First-principles data

1. Rb6Te2SeS [P3]: optB86b-vdW theoretical smallest direct gap 1.747 eV
2. lithium aluminate [No. 122]: HSE06 hybrid DFT theoretical smallest direct gap 7.147 eV
3. β-Cu2HgI4 [I-42m], +3% uniaxial strain along [001], other dimensions held: RS-DDH theoretical smallest direct gap 2.046 eV; vs experiment: Cu2HgI4 (I-42m): band gap = 1.96 eV (film, optical measurement)
4. RaCd2Sb2 [P-3m1]: r2SCAN meta-GGA theoretical smallest direct gap 0.199 eV
5. Zr₂SSe₃ [No. 6]: HSE06+D3(BJ) theoretical smallest direct gap 1.349 eV
6. copper aluminum disulfide [No. 194], +1.2% strain applied along the [112̄0] axis: HSE06 hybrid DFT theoretical smallest direct gap 2.737 eV; vs experiment: unstrained CuAlS2 (chalcopyrite, I-42d): band gap = 3.46 eV
7. CsMgRhCl6 [P312]: DFT (PBEsol) theoretical smallest direct gap 1.948 eV
8. Al₂GaScN₄ [No. 65], +2% isotropic strain within the (100) plane: r2SCAN meta-GGA theoretical smallest direct gap 2.738 eV
9. hexagonal beryllium nitride: RS-DDH theoretical smallest direct gap 6.740 eV; vs experiment: Be3N2 (Ia-3): band gap = 3.8 eV (film, ellipsometry)
10. AlYBa₂O₅ [No. 74], at the lattice parameters of Ba₂InAlO₅: DFT (PBEsol) theoretical smallest direct gap 3.003 eV
11. CsNbO3 [R3m]: r2SCAN+D3(BJ) theoretical smallest direct gap 3.946 eV
12. Cd₂SeTe [No. 122]: HSE06 hybrid DFT theoretical smallest direct gap 1.405 eV